compound & symmetry & experiment & functional & theoretical band gap [eV] \\
\hline
IrGe3P3 & #8 & - & hybrid DFT (HSE06) & 1.7 \\
LiF & P-6m2 & LiF (Fm-3m): band gap 14.2 eV & hybrid DFT (HSE06) & 11.3 \\
Gd2O3 (gadolinium(III) oxide) & #62 & Gd2O3 (Ia-3): band gap 5.4 eV (at an unstated temperature) & DFT (r2SCAN) & 3.0 \\
Li3Ru4Rh2Si3 & #139 & - & DFT (r2SCAN) & 0.0 \\
AuOBr & #14 & - & r2SCAN+D4 & 0.3 \\
rock-salt CsH & Fm-3m & band gap 4.4 eV (at zero pressure) & hybrid DFT (HSE06) & 3.2 \\
HeK2SiF6 & #225 & - & hybrid DFT (HSE06) & 10.4 \\
Cr3AlSi5 & #5 & - & DFT (PBE) & 0.0 \\
CaCl2-type platinum(IV) oxide & - & PtO2 (P-3m1): band gap 1.3 eV (film, optical) & hybrid DFT (HSE06) & 2.0 \\
Zr3Ni4Sb4 & #121 & - & DFT (r2SCAN) & 0.8 \\
Au2O(PO4) & #2 & - & hybrid DFT (HSE06) & 2.7 \\
Na4Mn2P2O & #107 & - & DFT (r2SCAN) & 0.6 \\
CuTaNbSe4 & #10 & - & r2SCAN+rVV10 & 0.0 \\
TcMn2 & #63 & - & DFT (r2SCAN) & 0.0 \\
cubic trihafnium tetranitride & - & band gap 1.8 eV (at an unstated temperature, by x-ray absorption and emission) & r2SCAN+rVV10 & 1.4 \\
SrV2O6 (strontium metavanadate) & #64 & - & hybrid DFT (HSE06) & 4.6 \\